DFT results

V2Pt3 in Immm, external pressure of 6 GPa by PET-OMAD-S (machine-learned potential) → V/N 13.7 Å^3/atom
β-UCdO4, uniaxial strain ε = +2.4% along [001] by BEEF-vdW → V/N 15.1 Å^3/atom; vs measured: unstrained UCdO4 (Cmmm): volume 14.09 Å³/atom (diffraction)
Mo2Pd2GeSi in Pmc21 by PET-OMat-S (machine-learned potential) → V/N 14.9 Å^3/atom
GaAl4As4Sb in Imm2, biaxial ε∥ = +0.75%, (001) plane by DFT-r2SCAN → V/N 24.2 Å^3/atom
BaCaAl4Se4Te4 in C222, uniaxial strain ε = +0.75% along [010] by DFT-r2SCAN → V/N 31.2 Å^3/atom
IrSbTe in P2_13 by DFT-HSE06 → V/N 21.9 Å^3/atom
Ga4NAs3 in Cm, external pressure of 10 GPa by GFN1-xTB (tight binding) → V/N 18.5 Å^3/atom
Ga4AlAs2Sb3 in Imm2, biaxial ε∥ = -2%, (100) plane by DFT-PBEsol → V/N 25.5 Å^3/atom
MnNiV2O7 in C2, uniaxial strain ε = -3% along [001] by DFT-r2SCAN (remark: not the ground state) → V/N 11.9 Å^3/atom
Ga3Al5PAs7 in Pm, uniaxial strain ε = -1.6% along [001] by DFT-HSE06 → V/N 22.3 Å^3/atom
PtNi8 in I4/mmm, magnetic ordering: ferromagnetic by N12 → V/N 11.0 Å^3/atom
Y4Sb3Se in Pmm2 by BEEF-vdW → V/N 29.6 Å^3/atom
RuAl2 in I4/mmm, uniaxial strain ε = +1% along [110] by AM05 → V/N 13.7 Å^3/atom
La2N3 in P-3m1 by PET-OMat-S (machine-learned potential) → V/N 17.5 Å^3/atom
Na2BeSnP2 in P3m1 by DFT-PBEsol → V/N 21.0 Å^3/atom
CsCoCl3 in P6_3/mmc, biaxial ε∥ = +0.75%, (0001) plane by DFT-r2SCAN → V/N 27.6 Å^3/atom; vs measured: unstrained CsCoCl3 (P63/mmc): volume 27.09 Å³/atom (diffraction)
BaPb2 in P6/mmm by rev-vdW-DF2 → V/N 40.4 Å^3/atom
CdZnSeTe in Pmm2 by SevenNet-l3i5 (machine-learned potential) → V/N 29.6 Å^3/atom
tetragonal SrSnO3, uniaxial strain ε = -2.4% along [110] by DFT-HSE06 → V/N 13.1 Å^3/atom; vs measured: unstrained SrSnO3 (Pnma): volume 13.13 Å³/atom (diffraction)
alpha-Ga2O3, biaxial ε∥ = +1.2%, (10-10) plane by DFT-r2SCAN → V/N 9.9 Å^3/atom; vs measured: unstrained Ga2O3 (C2/m): volume 10.44 Å³/atom (273 K, diffraction)
CaSr4O5 in C2/m by PET-MAD-S 1.6 (machine-learned potential) → V/N 16.6 Å^3/atom
NiWO4 in P2/c by PET-OMat-S (machine-learned potential) → V/N 11.2 Å^3/atom; vs measured: volume 10.65 Å³/atom (diffraction)
Ru4Cu3Ag2 in Imm2 by DFT-r2SCAN → V/N 13.7 Å^3/atom
Ga2AlAsP2 in C2221 by rev-vdW-DF2 → V/N 21.7 Å^3/atom